Simulation summary

trigonal TaMoS2Se2 in P3m1, trigonal, P-for-Se substitution (PSe) (next to 3 Mo), 1 out of 8
functional: PBE+D3(BJ)
lattice parameter along the a axis: 3.292 Å
cell parameter along the c axis: 12.17 Å
⟨dNN⟩ (dopant site, 3-fold coordination): 2.425 Å
change in cell volume per atom: -1.336 %

tetragonal intermetallic TiAl2 in I41/amd, tetragonal
functional: PBE
lattice parameter along the a axis: 3.967 Å
cell parameter along the c axis: 24.32 Å
measured: a = 3.971 Å (η, HfGa2 type)

La2NiO4 in Fmmm
functional: PBEsol
lattice parameter along the a axis: 5.541 Å
unit-cell parameter b: 5.540 Å
cell parameter along the c axis: 12.64 Å
calculated density: 6.855 g/cm³
mean distance to the closest neighbouring atom: 2.179 Å
avg. distance from Ni to its 4 NNs: 1.959 Å
measured: density = 7.02 g/cm³ (powder, 298 K, from literature cell parameters, X-ray density)

monoclinic intermetallic Fe3CoPt5Ni3 in P2/m, monoclinic, Al-for-Fe substitution (AlFe) (next to 2 Co, 4 Ni and 6 Pt), x_Al = 8.33%
functional: PBE
lattice parameter along the a axis: 5.312 Å
unit-cell parameter b: 3.800 Å
cell parameter along the c axis: 8.269 Å
⟨dNN⟩ (dopant site, 12-fold coordination): 2.673 Å
change in cell volume per atom: 0.024 %

monoclinic ordered Hf0.5Zr0.5SeTe in P2/m, monoclinic
functional: PBE+D3(BJ)
lattice parameter along the a axis: 6.421 Å
unit-cell parameter b: 3.755 Å
cell parameter along the c axis: 6.592 Å
conventional-cell β: 91.72 degrees

C16 Zr2Ni, Pt-for-Ni substitution (PtNi), x_Pt = 12.5%
functional: PBE
lattice parameter along the a axis: 6.539 Å
cell parameter along the c axis: 5.264 Å
⟨dNN⟩ (dopant site, 10-fold coordination): 2.797 Å
change in cell volume per atom: 1.453 %

anatase TiO2
functional: PBEsol
lattice parameter along the a axis: 3.773 Å
cell parameter along the c axis: 9.564 Å
calculated density: 3.896 g/cm³
mean distance to the closest neighbouring atom: 1.930 Å
shortest interatomic distance d_min: 1.930 Å
measured: a = 3.784, c = 9.515 Å (anatase), density = 3.84 g/cm³ (anatase, specific gravity)

monoclinic ordered In0.5Ga0.5Sb in Cm, monoclinic, Al-for-Ga substitution (AlGa) (6-fold site), 1 out of 8
functional: r2SCAN
lattice parameter along the a axis: 6.568 Å
unit-cell parameter b: 5.557 Å
cell parameter along the c axis: 11.20 Å
⟨dNN⟩ (dopant site, 6-fold coordination): 2.909 Å
change in cell volume per atom: -0.012 %

tetragonal intermetallic PtCuAl4 in P4/mmm, tetragonal, Ag-for-Cu substitution (AgCu), 1 out of 4
functional: PBEsol
lattice parameter along the a axis: 4.146 Å
cell parameter along the c axis: 5.848 Å
⟨dNN⟩ (dopant site, 8-fold coordination): 2.619 Å
change in cell volume per atom: 1.884 %

GeSiO4 in Cmmm
functional: r2SCAN
lattice parameter along the a axis: 6.045 Å
unit-cell parameter b: 6.111 Å
cell parameter along the c axis: 2.770 Å

orthorhombic ordered AlP0.25As0.75 in Pmm2, orthorhombic, with -2.4% equibiaxial strain applied parallel to (001)
functional: PBEsol
lattice parameter along the a axis: 3.889 Å
unit-cell parameter b: 7.780 Å
cell parameter along the c axis: 5.756 Å

monoclinic hafnium tantalum niobium carbide HfTa2Nb2C5 in Cm, monoclinic
functional: PBEsol
lattice parameter along the a axis: 9.999 Å
unit-cell parameter b: 4.476 Å
cell parameter along the c axis: 7.070 Å